Simulation summary

Ge$_{2}$SiC (R3m), 6 GPa by PBE → mass density 5.079 g/cm3, mean NN distance 2.050 Å, shortest C–neighbor distance in the first coordination shell 1.829 Å, volume strain ε$_{V}$ -7.193 %
kyanite (Al$_{2}$SiO$_{5}$) (P$\bar{1}$), under uniaxial strain of +1.5% in the [001] direction by HSE06@PBE → computed E$_{gap}$ 7.6 eV; vs lab value: unstrained Al2SiO5 (kyanite, P-1): band gap 9.4 eV (300 K, normal-incidence specular reflectance)
mercury zinc sulfide (HgZn$_{3}$S$_{4}$) (P3m1), (0001) biaxial strain, ε = +1.5% by Stillinger-Weber (force field) → strain energy per atom 3.793 meV per atom, direction-averaged in-plane stress σ$_{ip}$ (positive for tension) 1.973 GPa
MnFe$_{2}$PdNi$_{12}$ intermetallic (R$\bar{3}$m) by r2SCAN → density of electronic states g(E) within roughly 0.4 eV on either side of the Fermi level 0.736 states/eV per atom, spin polarization near the Fermi level -57.59 %, largest atomic spin magnetic moment 3.506 μ_B
ScAlTe2H2 (Pmm2), at 8 GPa by vdW-DF-cx → density of electronic states g(E) within roughly 0.2 eV on either side of the Fermi level 0.165 states/eV per atom
GeSi5N8 (Pm), -1% biaxial strain in the (010) plane by GFN1-xTB (tight binding) → directionally averaged hole effective mass (harmonic mean) 1.789 m₀, strain energy per atom 2.787 meV per atom, direction-averaged in-plane stress σ$_{ip}$ (positive for tension) -3.909 GPa
Hf$_{2}$ZrS$_{2}$Se$_{4}$, 2D sheet, uniaxial strain of +0.75% in the sheet plane, transverse to the shortest primitive vector by PBEsol → computed E$_{g}$^dir 1.315 eV
barium tin lead oxide (Ba$_{2}$SnPbO$_{6}$) (Fm$\bar{3}$m), (001) biaxial strain, ε = -2% by PBE → strain energy per atom 10.79 meV per atom, direction-averaged in-plane stress σ$_{ip}$ (positive for tension) -5.561 GPa
BC8 Si, (001) biaxial strain, ε = +1% by PET-OMAD-S (machine-learned potential) (remark: without LO-TO splitting) → top zone-centre optical mode 457 cm⁻¹; vs lab value: unstrained Si (diamond, Fd-3m): highest zone-centre phonon 15.56 THz (Raman spectroscopy)
CdGeSe$_{2}$, 2D sheet by GLLB-SC → computed E$_{g}$^dir 0.725 eV
manganese oxide (MnO$_{2}$) (P4$_{2}$nm), (001) biaxial strain, ε = +1% by PET-OMat-S+D3(BJ) (machine-learned potential) → cell volume per atom 10 Å³/atom; vs lab value: unstrained MnO2 (P42/mnm): volume 9.25 Å³/atom (diffraction)
tetragonal ZrO$_{2}$, under uniaxial strain of -2.25% in the [110] direction by PBE → strain energy per atom 7.356 meV per atom, uniaxial stress (+ tensile, − compressive) -8.978 GPa
daubréelite (FeCr$_{2}$S$_{4}$), (001) biaxial strain, ε = -0.5% by PET-OMat-S (machine-learned potential) (remark: not the ground state) → strain energy per atom 0.299 meV per atom, direction-averaged in-plane stress σ$_{ip}$ (positive for tension) -0.590 GPa
ScInN2 (C2) by SevenNet-0 (machine-learned potential) → B$_{0}$ 173 GPa
CuRuPCl (Pmm2) by MACE-MPA-0 (machine-learned potential) (remark: doubtful: it includes the strain energy of another functional's geometry) → formation energy per atom 0.0 eV/atom
BaAg2Se2 (I4/mmm) by PBE+D4 (remark: without LO-TO splitting) → top zone-centre optical mode 165 cm⁻¹